First-principles data

* Al2As5B3 (space group Cm, no. 8): DFT-PBEsol lattice constant a 6.250 Å, lattice constant b 3.608 Å, lattice constant c 15.36 Å
* SSeW (space group R3m, no. 160): PBE+D3(BJ) lattice constant a 3.220 Å, lattice constant c 18.62 Å, density 8.784 g/cm³, mean distance to the nearest neighbour 2.453 Å, mean spacing of the layers 6.208 Å
* InPd2Sb (space group P4/mmm, no. 123): DFT-PBEsol lattice constant a 4.654 Å, lattice constant c 3.341 Å
* CdZnSeTe (space group R3m), Ag substituting for Zn, 1 in 7: DFT (LDA) lattice constant a 4.191 Å, lattice constant c 21.27 Å, mean distance from the doped site to its 4 nearest neighbours 2.638 Å, change in volume per atom -0.207 %
* WMoS4 (space group P-6m2): PBE+D3(BJ) lattice constant a 3.152 Å, lattice constant c 12.10 Å
* BaSi2 (space group P6/mmm): DFT-PBEsol lattice constant a 4.091 Å, lattice constant c 4.995 Å, density 4.438 g/cm³, mean distance to the nearest neighbour 2.720 Å, shortest distance between two atoms 2.362 Å [measured: a = 4.39, c = 4.83 Å (diffraction); BaSi2 (orthorhombic BaSi2 type, Pnma): density 3.68 g/cm³]
* In2Zn (space group I4/mcm, no. 140): DFT-PBEsol lattice constant a 7.017 Å, lattice constant c 5.272 Å, density 7.550 g/cm³, mean distance to the nearest neighbour 2.852 Å, shortest distance between two atoms 2.636 Å
* Hf2Si8TiZr (space group Pm, no. 6): DFT (LDA) lattice constant a 7.208 Å, lattice constant b 3.602 Å, lattice constant c 7.293 Å
* CoPdSi (space group P-62m, no. 189), As_{Si} center (next to 6 Co and 3 Pd), site fraction 1/9: DFT-PBEsol lattice constant a 5.982 Å, lattice constant c 3.578 Å, mean distance from the doped site to its 9 nearest neighbours 2.390 Å, change in volume per atom 0.752 %
* Al2SbBi (space group R3m): DFT (LDA) lattice constant a 4.376 Å, lattice constant c 21.45 Å
* rocksalt MgS: DFT-PBE lattice constant a 5.227 Å, density 2.622 g/cm³, mean distance to the nearest neighbour 2.613 Å, mean distance from Mg to its 6 nearest neighbours 2.613 Å [measured: a = 5.2 Å (298 K, X-ray powder diffraction), density 2.68 g/cm³ (pycnometry)]
* MgO2Zn (space group Pmmn, no. 59): DFT-PBE lattice constant a 3.039 Å, lattice constant b 4.291 Å, lattice constant c 12.15 Å, density 5.103 g/cm³, mean distance to the nearest neighbour 2.132 Å, shortest distance between two atoms 2.118 Å